Simulation summary

Sr4Al2PN in Amm2 by DFT-LDA → near-Fermi-level density of states (DOS, window half-width ≈ 0.2 eV) 0.438 states/eV per atom
SrHfFe₂Ga₁₀ in Pmmm by DFT (PBEsol) (remark: doubtful: it includes the strain energy of another functional's geometry) → ΔH_f -0.28 eV atom⁻¹
pre-perovskite lead titanium oxide, +2% biaxial (110) strain at constant perpendicular cell length by DFT (PBEsol) → effective mass of electrons 0.99 m_0
hexagonal zinc(II) selenide by DFT-LDA → volume 21.6 Å3/atom; vs measured: volume = 22.39 Å³/atom (diffraction)
NaHZnP₂O₇ in P1̄, uniaxial strain ε = -1.5% along [100] by DFT (PBE) → calculated bandgap 4.46 eV
Sr₃ZrHf₂O₉ in P4/mmm, (110) biaxial strain, ε = -2.25% by r2SCAN meta-GGA → direction-averaged in-plane stress σ_ip (positive for tension) -8.488 GPa
VSnO₄ in Cmmm by PET-OMat-S (machine-learned potential) → volume 11.4 Å3/atom
InCu₇O₄ in C2/m, (001) biaxial strain, ε = +1.5% by HSE03 → calculated bandgap 0.99 eV
TaMnZn in Ama2 by r2SCAN meta-GGA → calculated bandgap 0.00 eV
MnPd in Pm3̄m by revTPSS (remark: not the ground state) → near-Fermi-level density of states (DOS, window half-width ≈ 0.2 eV) 0.513 states/eV per atom, average Fermi velocity 6.515 10⁵ m/s, maximum spin magnetic moment on a single atom 3.932 μ_B; vs measured: MnPd (P4/mmm): ordered moment = 4.4 μB (for Mn, neutron diffraction)
TiMo₂ReS₈ in Imm2 by GFN1-xTB (tight binding) (remark: doubtful: it relaxed to a cell whose proportions differ from the given one's by over 8%) → volume 17.1 Å3/atom
ordered WTe₀.₇₅S₁.₂₅, 2D sheet, under an in-plane biaxial strain of +1.5% by SCAN (remark: doubtful) → vacuum work function 5.28 eV